DFT results

We ran DFT-r2SCAN on BaCuSb (P6_3/mmc) and found that its bulk modulus is 49 GPa.
When NbMoW6 (Pmmm) ((1+1) SL) is calculated with PET-OMat-S (machine-learned potential), the bulk modulus is 273 GPa.
When Zn2Hg4TeSSe4 (Cm) ((1+1) SL) is calculated with MACE-MPA-0 (machine-learned potential), the bulk modulus is 43 GPa.
When Pt3PdCoNiSi3Ge3 (Pm) ((1+1) SL) is calculated with MACE-MPA-0 (machine-learned potential), the bulk modulus is 159 GPa.
We ran MACE-MPA-0 (machine-learned potential) on SrLiCuO2 (Imma) (1 + 1 superlattice) and found that its bulk modulus is 74 GPa.
When CoIr2Si2 (P-3m1) is calculated with DFT-PBEsol, the bulk modulus is 247 GPa.
When Ca4Mg3Cd (Im-3m) is calculated with PET-OMat-S (machine-learned potential), the bulk modulus is 25 GPa.
We ran PET-OMat-S (machine-learned potential) on Ca2Rh2SiGeN2 (P2_1/m) ((2+2) SL) and found that its bulk modulus is 110 GPa.
When MgP2 (I4_122) is calculated with MACE-MPA-0 (machine-learned potential), the bulk modulus is 44 GPa.
When BaSrO2 (P-3m1) ((2+2) SL) is calculated with DFT-PBEsol, the bulk modulus is 82 GPa.
When Hf2OsIn3 (P6_3/mmc) is calculated with PET-OMAD-S (machine-learned potential), the bulk modulus is 138 GPa.
When CdTiAlGa (Pmm2) ((2+2) SL) is calculated with MACE-MPA-0 (machine-learned potential), the bulk modulus is 98 GPa.
When TaMoIr4Co2 (C2) (2 + 2 superlattice) is calculated with PET-OMat-S (machine-learned potential), the bulk modulus is 284 GPa.
When Pd2AuZn (P4/mmm) is calculated with DFT-HSE06, the bulk modulus is 149 GPa.
When TiRhCu (Cmcm) is calculated with SevenNet-0 (machine-learned potential) (remark: doubtful: it relaxed to a cell whose proportions differ from the given one's by over 8%), the bulk modulus is 168 GPa.
When Sc4Ru2LiCu (P4/nmm) ((2+2) SL) is calculated with PET-OMat-S (machine-learned potential), the bulk modulus is 98 GPa.
We ran PET-OMat-S (machine-learned potential) on HfZrTiAlN (Amm2) ((1+1) SL) and found that its bulk modulus is 135 GPa.
We ran PET-MAD-S 1.6 (machine-learned potential) on SrCaAgMg (P-1) (2 + 2 superlattice) (remark: doubtful: it relaxed to a cell whose proportions differ from the given one's by over 8%) and found that its bulk modulus is 25 GPa.
When Pd2Pt2NiCu3 (P4mm) (1 + 1 superlattice) is calculated with EAM (force field), the bulk modulus is 164 GPa.
We ran SevenNet-l3i5 (machine-learned potential) on LaYZn2As2O2 (P2_1/m) ((2+2) SL) and found that its bulk modulus is 57 GPa.
When Fe3Co2Ir2Cu (P4/mmm) ((2+2) SL) is calculated with MACE-MPA-0 (machine-learned potential), the bulk modulus is 201 GPa.
We ran DFT-PBEsol on LaVN2 (P4/mmm) and found that its bulk modulus is 189 GPa.
Experiment gives NbS2 (R3m) a bulk modulus of 57 GPa (3-layer polytype, powder X-ray diffraction in a diamond anvil cell to 14 GPa). When 3R-NbS2 is calculated with HSE06+D3(BJ), the bulk modulus is 64 GPa.
When Mo2RuPtSi2 (P21/c) (2 + 2 superlattice) is calculated with PET-MAD-S 1.6 (machine-learned potential), the bulk modulus is 227 GPa.